Computed values

Q: What does HSE06@PBE give for β-tridymite silica?
A: The calculated direct gap Eg,dir is 7.208 eV.
As measured, SiO2 (P42/mnm) has an optical gap of 8.75 eV (single crystal, 290 K, optical absorption threshold).

Task: estimate the HSE06 hybrid DFT result for Cu₈Pd (I4/mmm) (uniaxial strain ε = +2.4% along [001]).
Answer: calculated VBM–CBM gap 0.0 eV

Q: What does r2SCAN+D3(BJ) give for RuO4 (C2/c) (-2% biaxial strain in the (001) plane)?
A: The volume per atom is 14 Å3/atom.

Q: What does HSE06 hybrid DFT give for Al₂PtCo₃ (Cm)?
A: The calculated VBM–CBM gap is 0.0 eV.

Q: What does HSE06 hybrid DFT give for alpha-bismuth oxide (P2₁/c) (uniaxial strain ε = -2% along [100])?
A: The calculated VBM–CBM gap is 3.4 eV.
When unstrained Bi2O3 (α, monoclinic, P21/c) is measured, the band gap is 2.8 eV.

Task: estimate the CHGNet 0.3.0 (machine-learned potential) result for Ti₅Co₄Nb (P4/mmm) (P = 3 GPa).
Answer: volume per atom 14 Å3/atom

Task: estimate the DFT (PBEsol) result for Sr2MgO2I2 (C2/m) (+2% biaxial strain in the (001) plane).
Answer: ΔE vs. the undeformed cell 5.138 meV atom⁻¹ and mean in-plane normal stress in the tension-positive convention 1.677 GPa

Task: estimate the DFT (PBEsol) result for Ti₂Hg₃Rb₂S₈ (P1̄).
Answer: direction-averaged hole mass mh (harmonic mean) 2.738 m₀, isotropic shear modulus μ (Hill approximation) 5.91 GPa, VRH-averaged elastic modulus E 15.94 GPa, Poisson's ratio (Voigt–Reuss–Hill average) 0.349 and speed of sound (longitudinal, polycrystalline) 2.322 km/s

Q: What does rVV10 give for Pb₂GeBr₆ (R3̄m)?
A: The a-axis lattice constant is 4.303 Å, the cell parameter along the c axis is 56.49 Å, the mass density is 5.316 g/cc and the mean nearest-neighbour distance is 3.013 Å.

Task: estimate the r2SCAN meta-GGA result for NiSiP₂ (P4̄m2) (-0.5% (001) biaxial strain).
Answer: DOS within ~0.2 eV of EF 0.375 states/eV per atom, average Fermi velocity 5.180 10⁵ m/s, ΔE vs. the undeformed cell 0.327 meV atom⁻¹ and mean in-plane normal stress in the tension-positive convention -0.724 GPa

Task: estimate the LDA+U result for LaPdAl5 (P4/mmm).
Answer: volume per atom 19 Å3/atom

Task: estimate the PET-OMat-S (machine-learned potential) result for SnZn₂Co₃ (P3̄m1).
Answer: bulk modulus 155 GPa

Task: estimate the r2SCAN meta-GGA result for NiMnSrAs₂ (I4̄m2).
Answer: volume per atom 20 Å3/atom

Task: estimate the HSE06 hybrid DFT result for MoHfN₂ (P4/mmm).
Answer: calculated VBM–CBM gap 0.0 eV

Task: estimate the r2SCAN+rVV10 result for MnFe3In4 (P4/mmm) (remark: doubtful: it relaxed to a cell whose proportions differ from the given one's by over 8%).
Answer: DOS within ~0.2 eV of EF 0.439 states/eV per atom, spin polarization near EF -32.48 %, isotropic shear modulus μ (Hill approximation) 46.95 GPa, VRH-averaged elastic modulus E 120.7 GPa, single-crystal elastic constant C11 188.4 GPa and single-crystal elastic constant C12 54.54 GPa

Q: What does PET-MAD-S 1.6 (machine-learned potential) give for lithium hexafluoroplumbate (R3)?
A: The E_form is -2.6 eV per atom.